Computed values

formula  space group  case  theory  remark  result  observed
gamma-P3N5  Imm2  -1% uniaxial strain along [100]  GLLB-SC  -  theoretical lowest direct bandgap 5.664 eV  -
CaCuPtSi2  I-4m2  -1.2% biaxial strain in the (001) plane  r2SCAN+SOC  -  V/N 16.5 Å^3/atom  -
cubic FeGaMn2  -  -  MACE-MPA-0 (machine-learned potential)  -  V/N 12.3 Å^3/atom  -
tetragonal CaPd3Sc2  P4/mmm  lattice fixed to that of CaSc2Ni3  DFT-PBEsol  -  DOS near EF (about ±0.2 eV) 0.543 states/eV per atom  -
hexagonal ordered W0.2Mo0.8C  P-6m2  -  DFT-PBEsol  -  incompressibility 380 GPa  -
orthorhombic CHf3  Immm  lattice fixed to that of Ti3C  HSEsol  -  DOS near EF (about ±0.2 eV) 0.619 states/eV per atom; Fermi velocity averaged over the Fermi surface 3.888 10⁵ m/s  -
tetragonal AlNi6Zr  P4/mmm  (110)-plane biaxial strain: +3%  MACE-MPA-0 (machine-learned potential)  without LO-TO splitting  top zone-centre optical mode 265 cm^-1  -
monoclinic PdPtTe4  P21/c  -  r2SCAN+rVV10  -  average distance from the Te site to its 3 nearest neighbors 2.734 Å  -
trigonal C3Ta3TiW2  P3m1  -  DFT-r2SCAN  -  mass density 13.90 g/cm^3; average distance from each atom to its closest neighbor 2.155 Å; a 3.084 Å; c 14.42 Å; average distance from the Ti site to its 3 nearest neighbors 2.149 Å  -
GaScAl3N5  P1  -  DFT-PBEsol  doubtful  harmonic average of the effective mass of holes over crystal directions 2.253 mₑ  -
triclinic ordered Hf0.5Ti0.5SnS2Se2  P1  -  vdW-DF3-opt2  -  V/N 23.7 Å^3/atom  -
Be2SSe  P-4m2  +2% biaxial strain in the (100) plane  vdW-DF3-opt2  -  V/N 16.2 Å^3/atom  -
tetragonal ILaO4Sb2  P4/mmm  -  mBEEF  -  E_form -2.02 eV per atom  -
monoclinic ordered Sr0.5Ca0.5I2  P2/m  (100)-plane biaxial strain: +2%  rVV10  -  V/N 43.3 Å^3/atom  -
trigonal Al2InN3  P3m1  -  DFT-PBEsol  -  V/N 12.1 Å^3/atom  -
orthorhombic AuGa2InLa  Imm2  -  PET-OMAD-S (machine-learned potential)  without LO-TO splitting  top zone-centre optical mode 223 cm^-1  -
orthorhombic Ga2S3  Cmc21  -  MACE-MPA-0+D3(BJ) (machine-learned potential)  -  V/N 20.0 Å^3/atom  Ga2S3 (Cc): volume = 21.34 Å³/atom (294 K, diffraction)
triclinic ordered Ta2.5Nb1.5Al0.5Ga0.5Ge  P1  -  DFT-PBEsol  -  incompressibility 199 GPa  -
monoclinic GeTi  P21/m  -  r2SCAN+SOC  -  DOS near EF (about ±0.4 eV) 0.518 states/eV per atom  -
cubic Au4SbSr  F-43m  -  optB88-vdW  -  DOS near EF (about ±0.2 eV) 0.369 states/eV per atom  -
tetragonal ordered Sn0.5Si0.5O2  I-4  (001)-plane biaxial strain: +4.5%  DFT-HSE06  -  theoretical lowest direct bandgap 5.315 eV; strain energy Es 6.128 meV/atom; half-trace of the in-plane stress tensor (compression negative) 1.406 GPa  -
trigonal Ca2PbSe3  P-3m1  -  DFT-PBEsol  -  E_form -1.53 eV per atom  -
MgScNiCu  F-43m  -  DFT-r2SCAN  -  electron-phonon mass enhancement parameter λ 0.339; electronic MFP λe (T = 300 K) 7.519 nm  -
monoclinic BrI3Sn  P21  under 1 GPa  HSE06+D3(BJ)  -  lowest q = 0 optical phonon frequency ν_opt (minus sign if imaginary) 13.93 cm^-1  -
Heusler Co2ScSn  -  -  DFT-HSE06  -  DOS near EF (about ±0.2 eV) 0.479 states/eV per atom; spin polarization near the Fermi level -55.91 %; maximum local spin moment 1.804 μB  ordered moment = 0.55 μB (for Co, magnetization at 5 K)
tetragonal AlPd2SrTi  I-4m2  lattice fixed to that of SrScPd2Al  MS1  -  DOS near EF (about ±0.2 eV) 1.147 states/eV per atom  -
monoclinic ordered CdSe0.5S0.5  C2/m  -  DFT-r2SCAN  -  E_form -0.70 eV per atom  -
tetragonal Ge2Mn2Y  I4/mmm  -  DFT-HSE06  -  net spin moment 1.59 μB per atom  -
monoclinic ClSSb  C2/m  -  rVV10  without LO-TO splitting  top zone-centre optical mode 295 cm^-1  -
rhombohedral AsSeSn2  R-3m  -  DFT (LDA)  -  DOS near EF (about ±0.2 eV) 0.537 states/eV per atom; Fermi velocity averaged over the Fermi surface 7.025 10⁵ m/s  -
tetragonal SiTaZr  P4/nmm  -  TM  -  E_form -0.81 eV per atom  -
tetragonal Al3GeRu4  P4/mmm  -  DFT-r2SCAN  -  C33 370.3 GPa; C44 102.9 GPa; polycrystalline Poisson's ratio ν (Hill average) 0.291; polycrystalline longitudinal sound velocity 6.523 km s⁻¹; vt (polycrystal) 3.538 km s⁻¹; Debye temperature derived from elastic moduli 496.1 K  -